compound  symmetry  case  functional  remark  result  lab value
NbFeO₄  C2/m  -  r2SCAN+U  -  bulk modulus 177 GPa  -
ZrY₂N₃  C2/m  -  the RPA on formation and cohesion (on r2SCAN's orbitals)  -  cohesive energy by the RPA 6.71 eV per atom  -
MnBaF₄  Cmc2₁  -  PBEsol+DMFT at 600 K, paramagnetic  -  largest instantaneous local moment along one axis by DMFT 4.93 μB; paramagnet's largest lasting local moment along one axis by DMFT 4.92 μB; gap of the paramagnet by DMFT 6.49 eV  -
HfSi2O6  C2/c  -  a learned potential, Reuss's bound at 300 K, on a structure that the potential relaxed and DFT didn't  -  Reuss bulk modulus at 300 K by a learned potential 106.9 GPa  -
hexagonal VSi₂  -  -  r²SCAN  -  computed band gap 0.00 eV  band gap 0 eV (a metal, no gap)
SnSr₂  Pnma  (0 0 1) surface plane  r²SCAN  -  surface energy 0.57 J/m2  -
GaTiFe₂  Fm-3m  (1 1 0) surface plane  r²SCAN  -  work function 4.35 eV  -
HfCuGeAs  P4/nmm  (113) surface  r²SCAN  -  surface energy 1.36 J/m2  -
Ti₃FeLi₂O₈  R3m  -  r2SCAN+DMFT at 600 K, paramagnetic  -  largest instantaneous local moment along one axis by DMFT 3.83 μB; paramagnet's largest lasting local moment along one axis by DMFT 3.80 μB; paramagnet's gap by DMFT 1.7 eV  -
monoclinic BaSi₂O₅  -  -  r²SCAN  -  bulk modulus 56 GPa  -
Co₂PrB₂  I4/mmm  -  PBEsol+DMFT at 600 K with a fixed double counting, paramagnetic  4f levels left out; 4f moments left out  paramagnet's gap by DMFT 0.0 eV; mass enhancement by DMFT 1.15; electronic heat capacity coefficient γ by DMFT, per formula unit 5.7 mJ/(mol K²); largest instantaneous local moment along one axis by DMFT 1.41 μB; paramagnet's largest lasting local moment along one axis by DMFT 0.01 μB  -
LiSbO3  R-3  -  r²SCAN  -  volume 11.3 Å³/atom  LiSbO3 (Pnna): volume 10.78 Å³/atom (diffraction)
V₈Pd₂O₁₅  C2/c  -  r²SCAN  -  density 5.57 g/cm³; energy above competing phases 192 meV/atom; cohesive energy 5.78 eV/atom; states at Fermi level 0.21 per eV per atom  -
VCsI₃  P6₃/mmc  -  r2SCANh  -  band gap by r2SCANh 3.36 eV; excess of the least direct gap over the band gap by r2SCANh 0.02 eV  -
SnAu₂MgS₄  P-4  -  r²SCAN  -  energy of formation -0.56 eV/atom  -
SrB2C2  I4/mcm  -  HSE06  -  computed band gap 0.86 eV  -
Ti4AlBi2  I4/mcm  -  r²SCAN  -  shear modulus 51 GPa; Young's modulus 128 GPa  -
Te₁₇Se₁₂  P1  -  r2SCAN+rVV10  -  net moment 0.00 μB/atom  -
Pd₇Mn₃  C2/m  (1 1 0) surface plane  r²SCAN  -  work function 4.62 eV  -
GdFeB4  Pbam  -  r²SCAN  -  volume 9.8 Å³/atom  -
ZnNdAsO  P4/nmm  (1 0 2) surface plane  r2SCAN+rVV10  4f levels left out  ionization energy 3.92 eV  -
SnAgTb  P6₃mc  -  r²SCAN  4f moments left out  net moment 0.00 μB/atom  -
Sr₂CuO₆H₆  P2₁/c  -  HSE06  -  computed least direct gap 4.42 eV; computed band gap with spin-orbit coupling 4.39 eV  -
L21 TiFe₂Si  -  -  r²SCAN  -  net moment 0.00 μB/atom  -
Fe₄NbSc  F-43m  -  r²SCAN  -  net moment 1.19 μB/atom  Sc0.5Nb0.5Fe2 (alloy, P63/mmc): saturation moment per atom 0.1433 μB (4 K, magnetometry)
Li2BeSiO4  C2221  -  r²SCAN  -  energy of formation -2.82 eV/atom  -
hexagonal InFeO₃  -  -  r2SCAN+U  -  volume 11.8 Å³/atom  volume 11.67 Å³/atom (296 K, diffraction)
Fe3Cd2  R-3m  u: 6.5, double counting: fixed, bands: pbesol, kelvin: 600  PBEsol+DMFT at 600 K with U = 6.5 eV and a fixed double counting  -  magnetic ions' share of the states at the poorer edge of the gap by DMFT, taken as 0 if there is no gap or a wide band sets it 0.00 %  -
ordered CdSiSb₀.₅P₁.₅  C2  (2 0 1) surface plane  r²SCAN  -  surface energy 0.69 J/m2  -
InAsSe  Pnma  -  r2SCAN+rVV10  -  bulk modulus 23 GPa  -
Ba₂PCl  R-3m  -  r²SCAN  -  shear modulus 17 GPa; Young's modulus 44 GPa  -
AsF5  P63/mmc  (21-31) surface  r2SCAN+rVV10  -  surface energy 0.11 J/m2  -